Computed values

- Ta2Nb3CN4 (P3m1): MACE-MPA-0 (machine-learned potential) V/N 11.0 Å³/atom
- Mo2GaC MAX phase (P63/mmc): HSE V/N 13.1 Å³/atom
- Mg2AgGaTe4 (I-42m), +3% uniaxial strain along [001]: AM05 V/N 32.4 Å³/atom
- Nb4V2Cu3Au (Amm2): r²SCAN V/N 15.2 Å³/atom
- Zn2PbO4 (Cmmm): r²SCAN V/N 12.6 Å³/atom
- ordered K0.5Li0.5CuBr2 (I222), -1% [010] uniaxial strain: r²SCAN V/N 27.7 Å³/atom
- MgPbSe2 (Pmn21): LDA V/N 25.2 Å³/atom
- wurtzite AlSb, (0001)-plane biaxial strain: -1.5%: GGA-PBEsol V/N 28.7 Å³/atom; vs experimental value: unstrained AlSb (F-43m): volume 28.86 Å³/atom (diffraction)